{"compound": "Ag3AsS4", "space_group": "Pmn21", "system": "2 GPa", "expt.": "Ag3AsS4 (Pmn21): a = 7.801, b = 6.973, c = 6.567 Å (diffraction, on the paper's own axes)", "method": "HSE06", "lattice parameter a [angstrom]": 7.762, "b-axis length [angstrom]": 6.926, "c-axis lattice parameter [angstrom]": 6.581, "ρ_calc [g cm⁻³]": 4.944, "mean nearest-neighbour distance [angstrom]": 2.298, "minimum distance from As to its nearest neighbors [angstrom]": 2.163}
{"compound": "PuCl3", "system": "two-dimensional (2D) nanosheet", "method": "PBEsol", "mean nearest-neighbour distance [angstrom]": 2.752, "thickness d from the bottommost to the topmost atom [angstrom]": 4.075, "lattice parameter a [angstrom]": 3.846, "b-axis length [angstrom]": 8.443, "average Cl-site bond length (first coordination sphere) [angstrom]": 3.077}